DFT results

PW91 run on TiSiN2O (space group No. 9), (010) slab, 5.8 Å film finished: electron affinity = 3.17 eV
DFT-PBE run on V2RuCoSi2 (space group Pmn21), (100) surface, 7.4 Å film finished: surface energy per unit area = 2.55 J/m^2
DFT-r2SCAN run on B6P (space group R-3m), neutral B vacancy (next to 5 B and 1 P), 28-atom cell (remark: doubtful: the moment doesn't fit the electron count, so bands are partly filled on this k-mesh) finished: net spin magnetization integrated over the cell = 0.525 μB, maximum local spin moment = 0.047 μB
DFT-PBE run on CdZnTe2 (space group No. 156), (11-20) slab, 11.3 Å film finished: average nearest-neighbor distance ⟨dNN⟩ = 2.707 Å, vertical distance between the film's topmost and bottommost nuclei = 9.793 Å, minimum nearest-neighbour distance = 2.590 Å
DFT-HSE06 run on RbNiCl3 (space group No. 194) (remark: not the ground state) finished: maximum local spin moment = 1.589 μB; vs observed: ordered moment 1.5 μB (hexagonal, for Ni, 4.2 K)
PET-OMAD-S+D3(BJ) (machine-learned potential) run on W3S4Se2 (space group No. 8), 2D sheet, 1 layer finished: cleavage energy Ecl = 0.91 J/m^2
DFT-PBE run on CdZn2O3 (space group No. 5), (100) slab, 5.1 Å film finished: surface energy per unit area = 0.80 J/m^2
DFT-PBEsol run on Hg2P3Cl (space group No. 15) finished: minimum nearest-neighbour distance = 2.195 Å
DFT-HSE06 run on GeSb2Se2Te2 (space group No. 160), 2D sheet, 1 layer (remark: doubtful) finished: valence band maximum below the vacuum level = 5.31 eV
DFT-r2SCAN run on C15 HfZn2 finished: lattice constant a = 7.282 Å; vs observed: a = 7.32 Å (experimental value quoted from Drašner and Blažina)
DFT-PBE run on CuGaS2 (space group No. 156), (11-20) slab, 3.8 Å film finished: surface energy per unit area = 0.18 J/m^2
rSCAN run on 4H-GeC, under -2% of biaxial strain in the (0001) plane finished: theoretical largest gap near EF = 2.356 eV, theoretical energy gap between occupied and unoccupied states = 2.356 eV
DFT-PBEsol run on ZrMoTi6S16 (space group No. 71) (remark: doubtful: it includes the strain energy of another functional's geometry) finished: excess enthalpy over a mechanical mixture of Cmmm ZrTi3S8 and Cmmm MoTi3S8 = 3.328 meV atom⁻¹
PET-OMat-S (machine-learned potential) run on LuNiZnIn (space group No. 216) finished: E_f = -0.34 eV atom⁻¹
DFT-PBE run on MgAg (space group No. 166), (10-10) slab, 4.3 Å film finished: work function = 3.35 eV
DFT-PBE run on Co3Ge2 (space group P-6m2) finished: total magnetic moment per atom = 0.39 μB/atom